Calculated properties

HSE06 hybrid DFT predicts that Rb3SiS3 in C2/m has a computed direct gap Eg^dir of 3.95 eV. r2SCAN meta-GGA predicts that Rb2CdPb in Cmcm has an E_f of -0.26 eV per atom. r²SCAN+U+rVV10 gives manganese monochloride in P2_1/m a density of 3.41 g/cm3. r2SCAN meta-GGA gives Ir4BiAs3 in Imm2 a modulus of rigidity (G) of 42 GPa and a modulus of elasticity in tension of 117 GPa. DFT (PBE) gives inverse perovskite Dy3InN a V/N of 22.3 Å^3/atom. In the lab, it shows a volume of 21.92 Å³/atom (diffraction). an optimally tuned hybrid (PBE-based) gives Ca5(O2)4Cl2 in C2 a computed difference between the minimum direct gap and the fundamental gap with the optimally tuned hybrid functional of 0.48 eV, an optimally tuned αSR of 38.6 % and a quadratic spread of the Wannier function used to tune the functional of 1.77 Å². r2SCAN meta-GGA predicts that K2AgCuSe2 in P-4m2 has a V/N of 24.6 Å^3/atom. r²SCANh gives BaHo2PdO5 in P4/mbm (remark: 4f moments left out) a magnetic moment per atom of 0.00 μ_B/atom. DD-r²SCANH with spin-orbit coupling predicts that Li3RhH4 in Cmcm has a computed bandgap of 0.85 eV. r2SCAN meta-GGA predicts that Lu4BiO4I in Cmmm has a V/N of 18.6 Å^3/atom. r²SCAN+rVV10 predicts that CsHoS2 in R-3m (remark: 4f moments left out) has a magnetic moment per atom of 0.00 μ_B/atom. HSE06 hybrid DFT predicts that LiNi2FeO4 in P2/c has a magnetic moment per atom of 0.62 μ_B/atom. HSE06+D3 predicts that NbO2I in Pnma has a computed bandgap of 1.73 eV. HSE06 hybrid DFT gives K2PdBr5 in P4/m a computed direct gap Eg^dir of 1.14 eV. r2SCAN meta-GGA gives Gd2MoO6 in Ccce an E_f of -3.14 eV per atom. r²SCAN+rVV10 predicts that (H3O)UO2(PO4) in P21 has a density of 4.26 g/cm3, an E_compound − E_competing phases of -19 meV atom⁻¹ and a cohesive energy per atom of 5.24 eV per atom. r²SCAN+D4 predicts that Si3I3Cl5 in P1 has a V/N of 35.7 Å^3/atom. r²SCAN+rVV10 gives Zr3Pt3Sb4 in I-43d a bulk modulus B0 of 141 GPa. DFT (PBE) predicts that Y2Mn3IrSi4 in C2/m has a computed bandgap of 0.00 eV. r²SCAN with independent particles and HSE06's gap gives Th(SO4)(TeO3) in P21/c (gap: HSE06, wavelength: 589, thickness: 500) an optical absorption coefficient α at 589 nm of 0.00 per μm. r2SCAN meta-GGA predicts that Ni2ZnB in P21/m has a computed bandgap of 0.00 eV. DD-RSH-CAM with spin-orbit coupling predicts that Rb5NaSe3 in Amm2 has an offset of the lowest direct gap above the band gap calculated with DD-RSH-CAM of 0.00 eV. r2SCAN meta-GGA predicts that potassium dodecahydro-closo-dodecaborate in Fm-3 has an E_f of -0.41 eV per atom. DFT (PBE) predicts that Cs2AgF4 in Cmce has a largest site-resolved magnetic moment of 0.52 μ_B, a magnetic polarization J of 0.07 T and a magnetic energy difference ΔE = E_other − EFM (lowest-energy other order) of 0.0 meV per magnetic atom. Measurements on it find a saturation moment per atom of 0.1286 μB (saturation magnetization).